Volume, by material and method

Y2Au5F21 (P2/c). Measurements give 15.16 Å³/atom (diffraction). Calculations give 15.19 Å³/atom with DFT (r2SCAN).

Na2Al2Si3O10·2H2O (Fdd2). Experiment gives 12.29 Å³/atom (293 K, diffraction) and 12.21 Å³/atom (diffraction). Calculations give 12.15 Å³/atom with DFT (r2SCAN).

Co3B (Pnma). Measurements give 9.54 Å³/atom (diffraction). Calculations give 9.318 Å³/atom with MACE-MPA-0 (machine-learned potential), 9.015 Å³/atom with DFT (PBEsol), 9.355 Å³/atom with PET-OMat-S (machine-learned potential), 9.37 Å³/atom with DFT (PBE), 9.396 Å³/atom with SevenNet-l3i5 (machine-learned potential) and 9.24 Å³/atom with DFT (r2SCAN).

Ag2SeO4 (Fddd). Measurements give 14.60 Å³/atom (diffraction). Calculations give 15.33 Å³/atom with hybrid DFT (HSE06), 14.47 Å³/atom with r2SCAN+D3(BJ), 14.5 Å³/atom with DFT (PBEsol), 14.74 Å³/atom with DFT (r2SCAN), 14.5 Å³/atom with r2SCAN+D4, 13.89 Å³/atom with r2SCAN+rVV10, 15.76 Å³/atom with MACE-MPA-0 (machine-learned potential) and 14.47 Å³/atom with HSEsol.

C8H22I6N2Pb (P21/c). In the lab it is 14.68 Å³/atom (173 K, diffraction). Calculations give 14.45 Å³/atom with r2SCAN+rVV10.

C4H3Br3N2 (P-1). Measurements give 15.91 Å³/atom (173 K, diffraction). Calculations give 15.29 Å³/atom with r2SCAN+rVV10.

C4H5ON2I (P-1). Experiment gives 12.42 Å³/atom (296 K, diffraction). Calculations give 11.62 Å³/atom with r2SCAN+rVV10, 12.29 Å³/atom with HSE06+D3, 11.98 Å³/atom with r2SCAN+D3(BJ)-ATM, 11.71 Å³/atom with rVV10, 11.84 Å³/atom with r2SCAN+D3(BJ) and 11.7 Å³/atom with PET-MAD-S 1.6+D3(BJ) (machine-learned potential).

C12H8Cl2FeO4S8 (P-1). Experiment gives 14.22 Å³/atom (170 K, diffraction). Calculations give 13.95 Å³/atom with r2SCAN+rVV10.